With vdW-DF, we obtain for TiSnS2Se2 (C2/m) a volume of 26.2 Å³ per atom.
When CuGaO2 (R-3m) is measured, the volume is 11.32 Å³/atom (diffraction). With PBE, we obtain for CuGaO2 (P3m1) a volume of 12.5 Å³ per atom.
With PET-MAD-S 1.6 (machine-learned potential), we obtain for tetragonal ordered CdS$_{0.5}$Se$_{0.5}$ (P4/mmm, No. 123) a volume of 21.6 Å³ per atom.
Experimentally, unstrained Ta2O5 (Pmmm) has a volume of 12.73 Å³/atom (diffraction). Calculations on monoclinic Ta$_{2}$O$_{5}$ (C2/m, No. 12) (biaxially strained by -0.5% in the (001) plane) with SevenNet-l3i5 (machine-learned potential) yield a volume of 13.7 Å³ per atom.
With rev-vdW-DF2, we obtain for Sn5C4Ge (R3m) (+0.75% biaxial strain in the (0001) plane) a volume of 18.5 Å³ per atom.
With LDA, we obtain for monoclinic ordered PbS$_{0.5}$Se$_{0.25}$Te$_{0.25}$ (Pm, No. 6) a volume of 27.6 Å³ per atom.
Calculations on cubic Fe$_{7}$Co (Im$\bar{3}$m, No. 229) (biaxially strained by +2% in the (001) plane) with r2SCAN yield a volume of 11.7 Å³ per atom.
With PET-OMat-S (machine-learned potential), we obtain for Ta2Cr3NbC6 (Pmmm) a volume of 10.3 Å³ per atom.
When ScSe (Fm-3m) is measured, the volume is 20.09 Å³/atom (diffraction). With PBE, we obtain for rock-salt ScSe (Fm-3m) a volume of 20.6 Å³ per atom.
Experimentally, TiSi2 (Fddd) has a volume of 14.14 Å³/atom (diffraction). Calculations on C49 TiSi$_{2}$ (Cmcm, No. 63) with PET-MAD-S 1.6 (machine-learned potential) yield a volume of 14.1 Å³ per atom.
Calculations on trigonal ordered InP$_{0.5}$Sb$_{0.5}$ (P3m1, No. 156) with vdW-DF-C09 yield a volume of 30.5 Å³ per atom.
In experiments on BaTiO3 (P4mm), the volume is 12.81 Å³/atom (298 K, diffraction). Calculations on tetragonal perovskite BaTiO$_{3}$ with PBEsol yield a volume of 12.8 Å³ per atom.
With MACE-MPA-0 (machine-learned potential), we obtain for ScVSi2 (Pmma) (at 7.5 GPa) a volume of 13.9 Å³ per atom.
With r2SCAN, we obtain for orthorhombic ZrSnSe$_{4}$ (Cmmm, No. 65) (at 3 GPa) a volume of 25.9 Å³ per atom.
With r2SCAN, we obtain for W5Mo3 (P2) a volume of 15.9 Å³ per atom.
With SevenNet-l3i5 (machine-learned potential), we obtain for orthorhombic ordered Zr$_{0.75}$Hf$_{0.25}$O$_{2}$ (Amm2, No. 38) a volume of 11.6 Å³ per atom.